Simulation summary

crystal; space group; case; functional; volume [Å^3/atom]; measured
BaSe3; P-421m; at 1.5 GPa; r2SCAN; 27.8; BaSe3 (P-421m) at ambient pressure: volume = 28.15 Å³/atom (diffraction)
CsK2InCl6; R3; -; PBEsol; 33.8; -